Computed values

* cubic CoPtAgAl in F-43m: revPBE ⟨v_F⟩ 3.438 10⁵ m/s, spin polarisation in the vicinity of the Fermi level -59.83 %
* zincblende Si0.5Ge0.5 in F-43m, +0.8% biaxial strain in the (110) plane: DFT (PBE) (remark: without LO-TO splitting) highest Γ-point phonon frequency 395 cm⁻¹; vs expt.: Si0.5Ge0.5 (diamond-type random alloy, Fd-3m): highest zone-centre phonon = 490 cm⁻¹ (film, 300 K, Raman scattering)
* tetragonal Gd2S2Te in I4/mmm, at 2 GPa: DFT (PBEsol) total magnetic moment per atom 2.80 μB per atom
* orthorhombic ordered In0.75Al0.25Sb in Pmm2: r²SCAN+D3(BJ) volume per atom 33.0 Å3/atom
* monoclinic Sc2In3BN6 in Cm: PET-OMat-S (machine-learned potential) volume per atom 12.9 Å3/atom
* BaPbSn2O6 in P4/mmm: DFT (PBEsol) calculated direct band gap 1.297 eV
* cubic Fe3Au in Pm-3m: DFT-LDA (remark: doubtful: it includes the strain energy of another functional's geometry) formation energy 0.22 eV/atom
* Mn6Ni16As7 in Fm-3m: DFT (PBE) formation energy -0.21 eV/atom
* rhombohedral GeSb2Se4 in R-3m: DFT (PBE) (remark: doubtful) density of states within about 0.2 eV of the Fermi energy 0.346 states/eV per atom
* monoclinic Na3Fe3TeO8 in C2/m: r2SCAN meta-GGA largest on-site spin moment 3.960 μ_B
* Mg3BiPAs2 in P-6m2, at 2 GPa: PET-OMAD-S+D3(BJ) (machine-learned potential) volume per atom 27.1 Å3/atom
* rhombohedral ordered Cd0.75Zn0.25S0.75Se0.25 in R3m: DFT-LDA calculated electronic band gap 0.90 eV